Q: What does PBE give for tetragonal Fe4CoMnNi2 [P4/mmm, No. 123]?
A: The net magnetic moment is 1.99 μB/atom.

Task: estimate the PBE result for orthorhombic Nb3IrNi2 [Pmma, No. 51].
Answer: net magnetic moment 0.00 μB/atom

Task: estimate the r²SCAN result for tavorite VPO4F.
Answer: net magnetic moment 0.14 μB/atom

When BaFeO3 (cubic perovskite, Pm-3m) is measured, the saturation moment per atom is 0.7 μB (powder, in a saturating field, magnetisation).
Q: What does BLYP give for cubic BaFeO3 (spins alternating (110) planes)?
A: The net magnetic moment is 0.00 μB/atom.

Q: What does PBEsol give for ZnMnTe2 [Pmmm]?
A: The net magnetic moment is 0.00 μB/atom.

Task: estimate the PBE+U result for rhombohedral EuAu3AlGe6 [R-3c, No. 167].
Answer: net magnetic moment 0.65 μB/atom

Measurements on unstrained Fe2O3 (α (hematite), R-3c) find a saturation moment per atom of 0.002 μB (in a saturating field, along perpendicular to [111], weak ferromagnetic moment of canted antiferromagnet).
Q: What does revPBE give for rhombohedral Fe2O3 [R-3c, No. 167] (-3% biaxial strain in the (0001) plane, other dimensions held)?
A: The net magnetic moment is 0.40 μB/atom.

Task: estimate the PBEsol result for rhombohedral GdYPt2Bi2 [R3m, No. 160].
Answer: net magnetic moment 1.17 μB/atom

Task: estimate the optB86b-vdW result for rhombohedral Co3Fe [R-3m, No. 166].
Answer: net magnetic moment 1.77 μB/atom

Q: What does PBEsol give for monoclinic Co3Se4 [C2/m, No. 12]?
A: The net magnetic moment is 0.04 μB/atom.

Q: What does r2SCAN+D3(BJ) give for TaTiV2O8 [Cm] (-3% biaxial strain in the (001) plane, other dimensions held)?
A: The net magnetic moment is 0.25 μB/atom.

Task: estimate the LDA result for monoclinic MnCl2 [C2/m, No. 12] (+0.75% shear strain between [100] and [010]).
Answer: net magnetic moment 0.00 μB/atom